Calculated properties

DFT (r2SCAN) predicts that CrGa4Ge (Cm, monoclinic) has a formation energy from the elements of -0.01 eV/atom.

r2SCAN+rVV10 predicts that In2HfGeTe6 (C2, monoclinic) has a volume of 33.0 A^3/atom.

DFT (PBEsol) predicts that Ti2CrPt (Fm-3m, cubic) has a magnetization M of 0.00 Bohr magnetons per atom.

G0W0@r2SCAN, before the exciton gives Ac2NI3 (C2/m, monoclinic) a calculated fundamental gap from G0W0 without electron–hole interaction of 2.38 eV.

derived from the RPA on formation and cohesion (on r2SCAN's orbitals) gives La3Sc2AlO9 (C2/c, monoclinic) a RPA formation energy per O atom of -6.20 eV.

DFT (PBEsol) predicts that YFeC (P4_2/mmc, tetragonal) has a volume of 14.9 A^3/atom.

Measurements on MnScO3 (hexagonal, LuMnO3 type, P63cm) find a density of 4.48 g/cm³ (X-ray). DFT (r2SCAN) predicts that MnScO3 (Cc, monoclinic) has a crystal density of 4.52 g/cc, a formation energy with respect to competing phases of 74 meV/atom and an atomization energy per atom of 6.08 eV/atom.

DFT (r2SCAN) gives Ca4O3 (P4/nmm) a formation energy from the elements of -2.73 eV/atom.

DFT (r2SCAN) gives MgCr2C (P6_3/mmc, hexagonal) a formation energy from the elements of 0.10 eV/atom.

In the lab, VMoO5 (P4/n) shows an ordered moment of 0.41 μB (for V, 2 K, neutron powder diffraction). r2SCAN+U gives VMoO5 (Cc, monoclinic) a maximum on-site magnetic moment of 0.70 μ_B, a spontaneous magnetization of 0.00 T and an E(lowest non-FM order) − E(FM) of -2 meV per magnetic atom.

In experiments on AgI (F-43m), the formation enthalpy is -14.91 kcal/mol (zinc blende (γ)). r2SCAN+rVV10 predicts that zinc-blende AgI has a formation energy from the elements of -0.25 eV/atom.

r2SCAN+rVV10 predicts that MoCuGeP3 (P3m1, trigonal) has a formation energy from the elements of -0.26 eV/atom.

Experiment gives CoAl (Pm-3m) a band gap of 0 eV (metallic, no gap). PBEsol+DMFT at 600 K with a fixed double counting, paramagnetic predicts that beta-CoAl (double counting: fixed, bands: pbesol, kelvin: 600) has a DMFT spectral gap in the paramagnetic state of 0.0 eV, a DFT+DMFT mass enhancement factor of 1.42, a DMFT Sommerfeld coefficient per mole of formula units of 2.2 mJ/(mol K²), a largest persistent on-site moment along one axis in the paramagnetic DMFT solution of 0.15 μ_B and a maximum root-mean-square z component of the instantaneous local moment in DMFT of 1.32 μ_B.

DFT (r2SCAN) predicts that Y7Zn2H10 (I4/mmm, tetragonal) has a shear modulus G of 49 GPa and an E of 122 GPa.

r2SCAN+rVV10 predicts that AgAuRu2Se5 (R3m) (remark: the magnetic order is undecided) has a magnetization M of 0.00 Bohr magnetons per atom.

r2SCAN+U gives Ac2Cu2O5 (Pbam, orthorhombic) a volume of 13.3 A^3/atom.

DFT (r2SCAN) gives Sr8ScHfV6O24 (Pm-3m, cubic) a volume of 11.9 A^3/atom.

r2SCAN+rVV10 predicts that Cr2GeTe3 (P2_1/m, monoclinic) has a formation energy from the elements of -0.36 eV/atom.

r2SCAN+rVV10 gives ZrBe2C2 (P-3m1, trigonal) a formation energy from the elements of -0.51 eV/atom.

DFT (r2SCAN) gives HgZnAs4 (C2) a formation energy from the elements of -0.06 eV/atom.

DFT (r2SCAN) predicts that V3BO (Cmcm, orthorhombic) has a formation energy from the elements of -1.19 eV/atom.

DFT (r2SCAN) predicts that Cs10Pt3Ge4 (I-42m, tetragonal) has a crystal density of 5.17 g/cc, a formation energy with respect to competing phases of 165 meV/atom and an atomization energy per atom of 2.44 eV/atom.

r2SCAN with spin-orbit coupling, self-consistent predicts that Mn7Ir5 (Pmmm) has a magnetic anisotropy energy density K calculated self-consistently with r²SCAN of 0.46 MJ/m³ and a MAE per magnetic atom (r2SCAN, self-consistent) of 0.067 meV.

DFT (PBEsol) predicts that Nb33B6N14 (P321, trigonal) has a shear modulus G of 136.9 GPa and an E of 351 GPa.